Simulation summary

1. Nb<sub>2</sub>Ti<sub>3</sub>C<sub>5</sub> [C2/m], (100) surface plane, slab thickness = 17.8 Å: HISS (remark: doubtful: it includes the strain energy of another functional's geometry) surface energy 4.16 J/m²
2. NaAuC<sub>2</sub> [P4/mmm], (110) surface plane, slab thickness = 5.3 Å: HSEsol VBM depth below vacuum 6.31 eV
3. AuAlS2 [P2/c]: r2SCAN+rVV10 average volume per atom 18.6 Å^3/atom
4. tau-manganese aluminum: r2SCAN lattice parameter a 2.721 Å, unit-cell parameter c 3.624 Å [experimental value: a = 2.773, c = 3.608 Å (powder, synchrotron X-ray diffraction)]
5. hexagonal tungsten carbide [P-6m2], Nb incorporated on the W sublattice, 1 out of 18: PBEsol substitution energy 0.11 eV
6. Al2BP2As [I-4m2], Ge substituting for P, 1 in 18: PBEsol substitution energy 1.50 eV
7. potassium tetrafluorobromate(III) [I4/mcm], Ba incorporated on the K sublattice, 1 out of 4: WC (remark: doubtful: it includes the strain energy of another functional's geometry) substitution energy -2.50 eV
8. NbV<sub>2</sub>C<sub>2</sub> [R-3m]: BEEF-vdW D(E) averaged from about 0.4 eV below to about 0.4 eV above E<sub>F</sub> 0.561 states/eV per atom
9. VAgAl<sub>2</sub> [P4/mmm], neutral Al antisite on the Ag site, supercell of 32 atoms: r2SCAN+D3(BJ)-ATM D(E) averaged from about 0.4 eV below to about 0.4 eV above E<sub>F</sub> 0.502 states/eV per atom
10. AuCu<sub>4</sub> [Immm], neutral missing Cu atom (next to 4 Au and 8 Cu), 35-atom supercell, Cu-rich conditions: r2SCAN+SOC (remark: doubtful: it includes the strain energy of another functional's geometry) formation energy E<sub>f</sub> 0.80 eV
11. Zr<sub>4</sub>Co<sub>7</sub>Ge<sub>6</sub> [Im-3m]: r2SCAN (remark: doubtful: a missing or small moment may come from starting with too little spin, or none) D(E) averaged from about 0.4 eV below to about 0.4 eV above E<sub>F</sub> 0.527 states/eV per atom
12. α-Y<sub>2</sub>NCl<sub>3</sub>, Br incorporated on the Cl sublattice (3-fold site), 1 out of 12: r2SCAN+D3(BJ)-ATM calculated largest energy gap near the Fermi level 4.047 eV, calculated ε(lowest unoccupied) − ε(highest occupied) 4.047 eV
13. KInIBr<sub>2</sub> [P1]: HSE06 mean separation ⟨d⟩ between bromine and its 4 closest neighbors 3.211 Å
14. AgMnO<sub>2</sub> [C2/m]: r2SCAN (remark: not the ground state) total magnetic moment per atom 1.00 μB/atom
15. NaHgSe [C2/m], (010) surface plane, slab thickness = 13.4 Å: r2SCAN-L calculated band gap 1.94 eV
16. Ru<sub>2</sub>CoNi [P-6m2], (11-20) surface plane, slab thickness = 5.2 Å: HSE06 total magnetic moment per atom 1.72 μB/atom
17. akimotoite (magnesium metasilicate), Be incorporated on the Si sublattice, 1 out of 14: r2SCAN+D3(BJ) total spin magnetic moment of the cell 2 μB, maximum spin magnetic moment on a single atom 0.485 μB
18. Rh<sub>3</sub>Zn<sub>2</sub>Sb [P-3m1], (11-20) surface plane, slab thickness = 4.3 Å: r2SCAN+SOC vacuum work function 4.67 eV
19. ordered CuIn<sub>0.5</sub>Al<sub>0.5</sub>Te<sub>2</sub> [I-4], (100) surface plane, slab thickness = 6.1 Å: HISS+SOC calculated E<sub>g</sub> (direct) 1.660 eV
20. Hf<sub>3</sub>Zn<sub>2</sub>In [P4/mmm]: PET-OMat-S (machine-learned potential) elastic stiffness coefficient c<sub>44</sub> 66.11 GPa, ν<sub>VRH</sub> 0.320, polycrystalline longitudinal sound velocity 3.751 km/s, polycrystalline shear wave velocity 1.930 km/s, Θ<sub>D</sub> (elastic) 240.0 K
21. CdI2-type nickel dioxide, Cd incorporated on the Ni sublattice, 11.1% Cd-doped: r2SCAN+D3(BJ) calculated largest energy gap near the Fermi level 0.273 eV, calculated ε(lowest unoccupied) − ε(highest occupied) 0.273 eV
22. In<sub>4</sub>PAsBiSb [Pm]: optPBE-vdW calculated band gap 0.00 eV
23. orthorhombic indium monosulfide, Sc incorporated on the In sublattice, 1 out of 16: PBEsol substitution energy -2.16 eV
24. MgHfSb [P4/nmm]: HSE12 calculated band gap 0.00 eV
25. Y6Rh5Cu [Cmmm], (010) surface, 7.2 Å film: HSE06 calculated band gap 0.00 eV
26. Pb<sub>2</sub>CdO<sub>2</sub>BrCl [P-1]: r2SCAN+rVV10 average volume per atom 22.2 Å^3/atom
27. ZrPdSb [Pnma], neutral missing Pd atom, supercell of 24 atoms: r2SCAN D(E) averaged from about 0.4 eV below to about 0.4 eV above E<sub>F</sub> 0.478 states/eV per atom
28. Cu<sub>7</sub>Zn<sub>2</sub>Ga<sub>2</sub> [Imm2], (010) surface plane, slab thickness = 5.4 Å: r2SCAN surface energy 1.35 J/m²
29. ordered In<sub>0.5</sub>Ga<sub>0.5</sub>As [P-4m2], (100) surface plane, slab thickness = 10.4 Å: HISS calculated E<sub>g</sub> (direct) 1.597 eV [experimental value: In0.5Ga0.5As (alloy, F-43m): band gap = 0.72 eV (polycrystal, 300 K, direct, n = 5e16 to 2.5e18 cm-3, photoconductivity)]
30. Y<sub>3</sub>Ni<sub>6</sub>Al<sub>2</sub> [Im-3m], Sn incorporated on the Al sublattice, 1 out of 8: r2SCAN substitution energy 0.43 eV
31. CdGa<sub>4</sub>Sb<sub>4</sub>S [Cm]: r2SCANh calculated band gap 0.80 eV
32. CaMgNi3O8 [Cm]: r2SCAN mixing energy relative to Ca<sub>2</sub>Ni<sub>3</sub>O<sub>8</sub> and Mg<sub>2</sub>Ni<sub>3</sub>O<sub>8</sub> in the C2/m structure 22.34 meV atom⁻¹